DFT results

According to DFT-r2SCAN, CdHgS2 in Pna21 (biaxially strained by -0.75% in the (001) plane) has a volume of 25.5 Å³ per atom.
At the DFT-r2SCAN level, In2PAs in P-3m1 (P-3m1 order with 12% unlike pairs) shows a volume of 22.2 Å³ per atom.
According to r2SCAN+D3(BJ), Ga6Al2Se5S3 in P3m1 has a volume of 23.4 Å³ per atom.
According to DFT-r2SCAN, Sr2Cr2O5 in Pmmm (FM spin arrangement) (remark: doubtful: the run may have ended in a false, metastable or unconverged electronic or spin state) has a volume of 12.7 Å³ per atom.
At the PET-OMat-S (machine-learned potential) level, Sc2GeO4 in Fd-3m (at 12 GPa) shows a volume of 12.4 Å³ per atom.
At the OFR2 level, rutile WO2 (biaxially strained by -1% in the (100) plane) shows a volume of 10.9 Å³ per atom. As measured, unstrained WO2 (P21/c) has a volume of 11.09 Å³/atom (diffraction).
According to SevenNet-l3i5 (machine-learned potential), Au3VS3Te in R3m has a volume of 29.1 Å³ per atom.
At the DFT-r2SCAN level, Mg2AlBiO6 in R3 (biaxially strained by -0.8% in the (0001) plane) shows a volume of 10.5 Å³ per atom.
At the DFT-PBEsol level, GeBi2S2Te2 in Imm2 (external pressure of 2 GPa) shows a volume of 27.6 Å³ per atom.
According to rVV10, WMo2S2Se2Te2 in P3m1 (-1% biaxial strain in the (0001) plane) has a volume of 22.2 Å³ per atom.
According to PET-OMat-S (machine-learned potential), Y4AlS3 in I4/mmm has a volume of 22.7 Å³ per atom.
According to DFT-r2SCAN, WPt5 in P4/mmm (external pressure of 10 GPa) has a volume of 14.9 Å³ per atom.
According to DFT-PBEsol, Pd9Ni2Au in P4/mmm (external pressure of 12 GPa) has a volume of 13.4 Å³ per atom.
At the PET-OMat-S (machine-learned potential) level, MgZn5Se2Te4 in P3m1 (+1.5% uniaxial deformation along [1-100]) shows a volume of 28.5 Å³ per atom.
According to DFT-PBEsol, wolframite-type GaTaO4 in P2/c (biaxially strained by +3% in the (001) plane) has a volume of 11.0 Å³ per atom.
At the DFT-HSE06 level, In6MoO12 in R-3 shows a volume of 12.2 Å³ per atom.